First-principles data

SiTeSe [I212121, no. 24]
functional: r2SCAN+rVV10
theoretical band gap: 1.52 eV

YMnSiO5 [C2/c, no. 15]
functional: HSE06
theoretical band gap: 3.54 eV

Bi2SnO4 [P-1, no. 2]
functional: r2SCAN+rVV10
theoretical band gap: 0.69 eV

CoS2 (cobalt disulfide) [Pa-3, no. 205]
functional: r²SCAN
theoretical band gap: 0.00 eV
lab value: band gap 0 eV (a metal, no gap)

CaMg2I6 [P-31m, no. 162]
functional: r²SCAN
theoretical band gap: 3.63 eV

SnSF2 [P-1, no. 2]
functional: r2SCAN+rVV10
theoretical band gap: 0.21 eV

La2Co2S5 [Pnma, no. 62]
functional: r2SCAN+rVV10
theoretical band gap: 0.84 eV

Mo2O3 (molybdenum(III) oxide) [R-3c, no. 167]
functional: HSE06
theoretical band gap: 0.39 eV

InZr2TiN5 [Cmc21, no. 36]
functional: r²SCAN
theoretical band gap: 0.50 eV

Ba3O2(O2) [C2/m, no. 12]
functional: r²SCAN
theoretical band gap: 2.43 eV

Co4Ni3Rh9Al8 [Pmma]
functional: r²SCAN
theoretical band gap: 0.00 eV

Ba4MnFeNbSbO12 [P42mc, no. 105]
functional: r²SCAN
theoretical band gap: 1.11 eV